DFT results

Within r2SCAN+D3, rock-salt EuTe is found to have a volume per atom of 34.5 Å^3/atom. Experimentally, it has a volume of 35.68 Å³/atom (diffraction).
alpha-O8W2Zr was studied in r2SCAN, corrected for spin-orbit coupling, where its enthalpy of formation equals -2.65 eV/atom.
Within r2SCANh, CoSc2 (I4/mcm, no. 140) is found to have a volume per atom of 19.4 Å^3/atom. Experimentally, CoSc2 (I4/mcm) has a volume of 19.04 Å³/atom (diffraction).
jeppeite (K2O13Ti6) (C2/m, no. 12) was studied in PBE, where its volume per atom equals 13.0 Å^3/atom. In the lab, it shows a volume of 12.73 Å³/atom (diffraction).
ordered Ba0.6Sr0.4TiO3 (C2/m, no. 12) was studied in HSEsol, where its calculated band gap equals 3.29 eV. Experimentally, Ba0.6Sr0.4TiO3 (alloy, Pm-3m) has an optical gap of 3.1 eV (ceramic, UV-vis absorption).
NaH3Se2O6 (P21/c) was studied in B3LYP, where its lattice parameter a equals 5.865 Å, its b equals 5.221 Å, its unit-cell parameter c equals 11.715 Å and its lattice parameter β equals 117.83 deg.
Within revPBE, AsCeRh (Pnma, no. 62) is found to have a lattice parameter a of 7.669 Å, a b of 4.425 Å and a unit-cell parameter c of 7.302 Å. Measurements on AsCeRh (Pnma) find a = 7.535, b = 4.308, c = 7.365 Å (diffraction, on the paper's own axes).
sillenite Bi12O20Si was studied in revTPSS, where its elastic stiffness coefficient c33 equals 127 GPa, its elastic stiffness coefficient c44 equals 25.9 GPa and its elastic stiffness coefficient c66 equals 25.9 GPa. When Bi12O20Si (I23) is measured, the C44 is 24.7 GPa (cubic, single crystal, 298 K).
brownmillerite Ca2Fe2O5 was studied in r2SCAN+rVV10 (remark: in its own antiferromagnetic order), where its magnetic moment per atom equals 0.00 μ_B/atom.
tetragonal TlInSe2 (I4/mcm) was studied in LDA, where its volume per atom equals 26.0 Å^3/atom. Experiment gives TlInSe2 (I4/mcm) a volume of 27.90 Å³/atom (diffraction).
Within HSE06, RbTiO(AsO4) (Pna21) is found to have an enthalpy of formation of -2.23 eV/atom.
Within mBJ, Tl6SI4 (P4/mnc) (on the r2SCAN+rVV10 structure) is found to have a calculated band gap of 2.13 eV. Experiment gives it a band gap of 2.04 eV.
Within PBE+U, hauerite (MnS2) (Pa-3) is found to have a volume per atom of 19.7 Å^3/atom. Experimentally, it has a volume of 18.76 Å³/atom (diffraction).
Within LAK, BaF4Zn (Cmc2_1, no. 36) is found to have a volume per atom of 15.0 Å^3/atom. Experimentally, BaF4Zn (Cmc21) has a volume of 14.87 Å³/atom (200 K, diffraction).
GeLi2O3 (Cmc2_1, no. 36) was studied in RPBE, where its electronic contribution to the dielectric constant equals 2.97.
Within LAK, Ruddlesden–Popper Sr3Ti2O7 (I4/mmm) is found to have an enthalpy of formation of -3.39 eV/atom.
marcasite-type OsP2 (Pnnm, no. 58) (at the r²SCAN equilibrium geometry) was studied in DD-RSH-CAM with spin-orbit coupling, where its calculated band gap equals 1.25 eV. In experiments on it, the optical gap is 1.2 eV (at 300 K, by optical reflectance, on a polycrystal).
Within r2SCAN+D4, Sc5Sn3 (P6_3/mcm, no. 193) is found to have a lattice parameter a of 8.400 Å and a unit-cell parameter c of 6.069 Å. Experiment gives it a = 8.35, c = 6.055 Å (diffraction).
BaMn2As2 (I4/mmm) (on the r2SCAN structure) was studied in PBEsol-1/2, where its calculated minimum direct band gap equals 1.05 eV.
hexagonal B2Ta was studied in AM05, where its longitudinal sound velocity equals 7.02 km/s, its speed of sound (shear) equals 4.19 km/s and its Debye temperature TD equals 662 K. In experiments on it, the Debye temperature is 452 K (calorimetric, low temperature, acoustic modes only convention, low-temperature heat capacity).
B2 GaRh (Pm-3m, no. 221) was studied in r2SCAN+rVV10, where its volume per atom equals 13.4 Å^3/atom. In the lab, it shows a volume of 13.55 Å³/atom (diffraction).
Within vdW-DF2, rock-salt NV (Fm-3m, no. 225) (remark: in its own antiferromagnetic order) is found to have a magnetic moment per atom of 0.00 μ_B/atom.
DyCuGe (P63mc) was studied in r2SCAN, where its volume per atom equals 18.7 Å^3/atom.
Mo (Im-3m) was studied in r2SCAN+D4, where its volume per atom equals 15.5 Å^3/atom. Measurements on it find a volume of 15.57 Å³/atom (diffraction).
Within r2SCANh, O'3-NaNiO2 is found to have an elastic stiffness coefficient c33 of 226 GPa, an elastic stiffness coefficient c44 of 74.8 GPa and an elastic stiffness coefficient c66 of 94.4 GPa.
L12 FePd3 was studied in PBE+D3, where its enthalpy of formation equals -0.08 eV/atom. Measurements on it find a formation enthalpy of -63.99 kJ/mol (high-temperature direct synthesis calorimetry).
Within rVV10, InAlP2 (I-42d) is found to have a lattice parameter a of 5.746 Å and a unit-cell parameter c of 11.430 Å.
Cs2Ge3Se8Zn (P2_12_12_1, no. 19) was studied in r2SCAN-L, where its lattice parameter a equals 7.632 Å, its b equals 12.966 Å and its unit-cell parameter c equals 17.854 Å. In experiments on it, a = 7.576, b = 12.619, c = 17.654 Å (293 K, diffraction, on the paper's own axes).
Within PBEsol, dimorphite (As4S3) (Pnma) is found to have an orientation-averaged shear modulus G of 4.61 GPa, an aggregate Young's modulus of 11.5 GPa, an isotropic Poisson ratio ν of 0.248, an elastic stiffness coefficient c11 of 14.7 GPa, an elastic stiffness coefficient c12 of 5.2 GPa and an elastic stiffness coefficient c13 of 5.1 GPa.
Within RPA, gahnite (Al2O4Zn) (at the r²SCAN equilibrium geometry) is found to have a bulk modulus of 214 GPa. When Al2O4Zn (Fd-3m) is measured, the bulk modulus is 202 GPa (normal spinel, powder).
Within optB86b-vdW, fcc Ca (Fm-3m, no. 225) is found to have a lattice parameter a of 5.454 Å. In the lab, it shows a = 5.588 Å (ccp, 298 K, average of several determinations).
Within BLYP, Ru2Si2U (I4/mmm, no. 139) is found to have a spin moment at the U site of 2.03 μ_B. When it is measured, the ordered moment is 0.03 μB (for U, low temperature ordered moment).